r²SCAN gives tetragonal Mg4CdO5 (#119) (biaxial ε∥ = +1.6%, (001) plane) (remark: doubtful) a directional harmonic mean hole mass ⟨1/mh*⟩⁻¹ of 1.660 m0.

Measurements on unstrained ScN (cubic, Fm-3m) find a density of 4.21 g/cm³ (theoretical (fully dense) density). PBEsol predicts that h-ScN (ε_[0001] = -2%, uniaxial) has a lattice constant a of 3.707 Å, a unit cell dimension c of 4.364 Å, a D_calc of 3.770 g/cm^3, an average nearest-neighbour interatomic distance of 2.140 Å, a minimum first-shell distance around Sc of 2.140 Å and a longest Sc–X distance (X = first-shell neighbor) of 2.182 Å.

SevenNet-0 (machine-learned potential) predicts that Hf3Nb3CrN7 (Cm) has a bulk elastic modulus of 285 GPa.

Experimentally, Si (Fd-3m) has a shear modulus of 63.7 GPa (300 K) and a Young's modulus of 160 GPa (300 K, nominal value). Experimentally, Si (diamond cubic, Fd-3m) has a Poisson's ratio of 0.28 (300 K, (100) orientation). r²SCAN gives beta-tin Si (#141) an average DOS within approximately ±0.2 eV of the Fermi level of 0.329 states/eV per atom, a Fermi velocity averaged over the Fermi surface of 13.17 10⁵ m/s, a G_Hill of 52.20 GPa, an isotropic Young's modulus in the Voigt–Reuss–Hill (VRH) scheme of 135.1 GPa, a ΔE relative to Cmcm of 319.9 meV/atom and a polycrystalline Poisson's ratio ν (Hill average) of 0.294.

As measured, ZnS (hexagonal (C6v)) has an electron mass of 0.28 m_e (single crystal). PBEsol predicts that 4H-ZnS has a CBM effective mass of 0.17 m0.

PBE+U gives Sr2Cr2SiO7 (P21) a highest spin moment of any atom of 2.890 Bohr magnetons.

Experiment gives unstrained SiO2 (P42/mnm) an optical gap of 8.75 eV (single crystal, 290 K, optical absorption threshold). HSE06 predicts that alpha-quartz SiO2 ((0001) biaxial strain, ε∥ = +1%, ε⊥ = 0) has a calculated lowest direct band-gap energy E_dir of 7.940 eV.

WC predicts that hexagonal NbLiO2 (#194) ((0001) biaxial strain, ε∥ = +1%, ε⊥ = 0) has an E_strained − E_unstrained of 3.334 meV/atom and a mean in-plane stress σ∥ (positive = tensile) of 5.388 GPa.

PBEsol gives cubic TiZrSr2O6 (#225) an average volume per atom of 12.9 A^3/atom.

PET-MAD-S 1.6 (machine-learned potential) predicts that rhombohedral InScN2 (#166) has a ΔHf of -1.08 eV per atom.

SevenNet-l3i5 (machine-learned potential) gives trigonal Zn2SeTe (#156) ([0001] axis strained by +3%, remaining dimensions unchanged) an E_strained − E_unstrained of 6.830 meV/atom and a longitudinal stress in uniaxial tension (+) or compression (−) of 2.662 GPa.

revPBE predicts that tetragonal MoNbO5 (#107) has a calculated energy gap of 0.00 eV.